compound & space group & case & theory & remark & result & observed \\
\hline
tetragonal Na2Au (101) surface & I4/mcm, tetragonal & 8.7-Å-thick slab & PET-OMAD-S (machine-learned potential) & - & surface energy σ 0.40 J/m^2 & - \\
rhombohedral ordered Ga0.5Al0.5P0.5As0.5 & R3m, rhombohedral & neutral As monovacancy (V_As), 28-atom simulation cell, with respect to the elemental phases & SevenNet-0+D3(BJ) (machine-learned potential) & - & defect formation energy 3.03 eV & - \\
trigonal AuInTe2 & P3m1, trigonal & - & GGA-PBE & - & unit-cell parameter a 4.627 Å; lattice parameter c 7.555 Å; density 6.722 g/cm3; nearest-neighbor distance averaged over all atoms 2.791 Å; smallest interatomic separation 2.696 Å & - \\
rhombohedral ordered Al0.25Ga0.75H3 & R-3m, rhombohedral & - & GGA-PBEsol & - & formation enthalpy 0.15 eV per atom & - \\
hexagonal Na4CaCS & P-6m2, hexagonal & neutral C-on-S antisite (C_S), 28-atom simulation cell & GGA-PBEsol & doubtful & density of states within about 0.4 eV of the Fermi energy 0.373 states/eV per atom & - \\
ZrSSe & P3m1 & sheet, 1 layer & optB88-vdW & doubtful & conduction band minimum below the vacuum level 5.27 eV & - \\
2H-silicon carbide & P6_3mc, hexagonal & - & HSE06@PBE & - & computed energy band gap 3.20 eV & band gap 3.3 eV (2H, 298 K, indirect, approximate) \\
rhombohedral ordered In0.8Ga0.2P & R3m, rhombohedral & - & GGA-PBEsol & - & bulk modulus 69 GPa & - \\
GaAlO3 & R-3 & - & GGA-PBE & - & formation enthalpy -2.38 eV per atom & - \\
orthorhombic LuSc2N3 (010) surface & Immm, orthorhombic & 6.9-Å-thick slab & GGA-PBE & - & nearest-neighbor distance averaged over all atoms 2.244 Å; slab thickness d between the centres of the outermost atoms 4.549 Å; smallest interatomic separation 2.222 Å & - \\
Cr3Te4 & C2/m & (110) surface, 7.5 Å film & SevenNet-0 (machine-learned potential) & - & surface energy σ 0.46 J/m^2 & - \\
ScZr & P3m1 & neutral Sc vacancy (site 2 of 5), 40-atom cell & GGA-PBE & - & density of states within about 0.4 eV of the Fermi energy 1.450 states/eV per atom & - \\
orthorhombic FeCoB (110) surface & Fmmm, orthorhombic & 5.3-Å-thick slab & GGA-PBEsol & - & E_vac − EF 4.50 eV & - \\
tetragonal Co2Cu & I4/mmm, tetragonal & neutral Cu-on-Co antisite (Cu_Co), 27-atom simulation cell & GGA-PBE & - & density of states within about 0.4 eV of the Fermi energy 0.963 states/eV per atom; near-EF spin polarization -63.24 %; total magnetization of the cell 27.56 Bohr magnetons; largest on-site spin moment 1.665 Bohr magnetons & - \\
In & I4/mmm & (100) surface, 10.1 Å film & r²SCAN & - & density of states within about 0.2 eV of the Fermi energy 0.469 states/eV per atom & - \\
GeSiO4 & Cmmm & neutral Ge vacancy, 24-atom cell & GGA-PBEsol & doubtful: the moment doesn't fit the electron count, so bands are partly filled on this k-mesh & computed largest eigenvalue gap in the neighborhood of the Fermi level 3.034 eV; computed E_gap (HOMO-LUMO) 0.000 eV & - \\
NiAs-type CrSb & P63/mmc & - & PET-OMat-S (machine-learned potential) & - & mean atomic volume 20.5 A^3/atom & volume 19.88 Å³/atom (diffraction) \\
orthorhombic MnFePtNi9 & Amm2, orthorhombic & - & LDA & doubtful: it includes the strain energy of another functional's geometry & formation enthalpy -0.03 eV per atom & - \\
trigonal LiAg2 (0001) surface & P-3m1, trigonal & 13.6-Å-thick slab & GGA-PBE & - & surface energy σ 0.57 J/m^2 & - \\
hexagonal CoCu (11-20) surface & P-6m2, hexagonal & 7.4-Å-thick slab & r²SCAN & - & magnetic moment per atom 0.90 μB per atom & - \\
MoAlB MAB phase & - & neutral Mo monovacancy (V_Mo), 30-atom simulation cell & GGA-PBEsol & - & density of states within about 0.4 eV of the Fermi energy 0.311 states/eV per atom & - \\
monoclinic Pt2AuAg & C2/m, monoclinic & - & GGA-PBEsol & - & formation enthalpy -0.02 eV per atom & - \\
orthorhombic HfZr3CN3 & Pmmm, orthorhombic & neutral N-on-C antisite (N_C), 32-atom simulation cell & r²SCAN & - & average outward breathing displacement of the defect's nearest neighbours 0.017 Å; largest displacement of a host atom 0.018 Å & - \\
hexagonal Cu6GaSn & P-6m2, hexagonal & - & r²SCAN & - & formation enthalpy -0.02 eV per atom & - \\